Calculations on ZrGe2Si3N8 in Cc, No. 9 with r2SCAN yield a volume of 12.1 Å³/atom. Calculations on In2NP in P3m1, No. 156 (P3m1 site ordering, fraction of unlike pairs = 12%) with r2SCAN yield a volume of 20.3 Å³/atom. With PBEsol, we obtain for NiAgIn2 in P2_1/m, No. 11 a volume of 17.9 Å³/atom. Calculations on AgSnSb in P3m1, No. 156 ((0001) in-plane biaxial strain of +1%) with PBEsol yield a volume of 24.5 Å³/atom. Calculations on As2PTe3 in P-3m1, No. 164 with r²SCAN+rVV10 yield a volume of 25.6 Å³/atom. With r2SCAN, we obtain for Cr8Al in I4/mmm, No. 139 (-0.5% strain applied along the [001] axis) a volume of 11.5 Å³/atom. Calculations on Y3PtZn2 in P-3m1, No. 164 with vdW-DF yield a volume of 22.7 Å³/atom. With r2SCAN, we obtain for TiMoTaC3 in P3m1, No. 156 (pressure: 12 GPa) a volume of 10.2 Å³/atom. With r2SCAN, we obtain for chalcopyrite AgAlSe2 in I-42d (-0.8% uniaxial strain along [110]) a volume of 24.5 Å³/atom. In the lab, unstrained AgAlSe2 (I-42d) shows a volume of 23.83 Å³/atom (diffraction). With SevenNet-0 (machine-learned potential), we obtain for AgZn2GaO4 in C2, No. 5 a volume of 13.2 Å³/atom. With rVV10, we obtain for C6HBr2N3O6 in C2, No. 5 a volume of 13.8 Å³/atom. When it is measured, the volume is 14.61 Å³/atom (296 K, diffraction). Calculations on Hf2NbSnS8 in P2/m, No. 10 (+2% strain applied along the [001] axis) with rVV10 yield a volume of 22.6 Å³/atom.